First-principles data

SSc2 (space group P-3m1) by MACE-MPA-0 (machine-learned potential) -> mean atomic volume 20.9 Å^3/atom
AgAl2CuNi4 (space group Cmmm) by DFT (LDA) -> mean atomic volume 11.6 Å^3/atom
ordered AlP0.6Sb0.4 (space group R3m), -3% biaxial strain in the (10-10) plane by PET-OMat-S (machine-learned potential) -> mean atomic volume 23.4 Å^3/atom
CoInSi (space group P2_1/m) by DFT (r2SCAN) -> mean atomic volume 15.4 Å^3/atom
AgMgY2 (space group Fm-3m) by DFT (LDA) -> mean atomic volume 23.6 Å^3/atom
AlPb (space group P4/mmm) by EAM (force field) -> mean atomic volume 24.6 Å^3/atom
Ga7AlAs7Bi (space group R3m) by DFT (r2SCAN) -> mean atomic volume 23.8 Å^3/atom
aluminum (space group Pm-3n) by mBEEF -> mean atomic volume 16.5 Å^3/atom; vs measured: Al (Fm-3m): volume = 16.60 Å³/atom (diffraction)
CdK2Se4Si (space group I-4) by DFT-PBEsol -> mean atomic volume 29.2 Å^3/atom
Al3BaIn (space group F222) by DFT (r2SCAN) -> mean atomic volume 25.2 Å^3/atom
Au2Cu2S4Ti (space group I-42m) by DFT (r2SCAN) -> mean atomic volume 19.4 Å^3/atom
ILi6O5P (space group F-43m) by DFT (r2SCAN) -> mean atomic volume 11.4 Å^3/atom
alpha-silver gallium oxide (space group R-3m), -1% biaxial strain in the (0001) plane by vdW-DF-C09 -> mean atomic volume 11.9 Å^3/atom; vs measured: unstrained AgGaO2 (Pna21): volume = 13.59 Å³/atom (293 K, diffraction)
AlInTe3 (space group Cc) by hybrid DFT (HSE06) -> mean atomic volume 34.9 Å^3/atom
hcp argon by r2SCAN+D3(BJ) -> mean atomic volume 37.1 Å^3/atom
AgAuCd2Ga2Te6 (space group P1) by hybrid DFT (HSE06) -> mean atomic volume 32.1 Å^3/atom
AsCu2Te (space group P-6m2) by AM05 -> mean atomic volume 17.6 Å^3/atom
RbKCa2Sb2 (space group P4mm) by PET-OMat-S (machine-learned potential) -> mean atomic volume 40.7 Å^3/atom
S4SrW (space group I4_1/a) by DFT-PBEsol -> mean atomic volume 25.3 Å^3/atom
ScPtSn (space group F-43m) by PET-OMAD-S (machine-learned potential) -> mean atomic volume 21.2 Å^3/atom; vs measured: ScPtSn (P-62c): volume = 19.13 Å³/atom (diffraction)
SrCO3 (space group R3m), -1.5% uniaxial strain along [0001] by DFT-PBEsol -> mean atomic volume 12.5 Å^3/atom; vs measured: unstrained SrCO3 (Pnma): volume = 12.84 Å³/atom (diffraction)
Co3Si (space group P6_3/mmc), +2.4% uniaxial strain along [0001] by HISS -> mean atomic volume 9.9 Å^3/atom
CuGe2SiSr (space group I4mm) by N12 -> mean atomic volume 18.4 Å^3/atom
ScCoFeGe2 (space group I-4m2), -1.5% biaxial strain in the (001) plane by DFT (LDA) -> mean atomic volume 13.9 Å^3/atom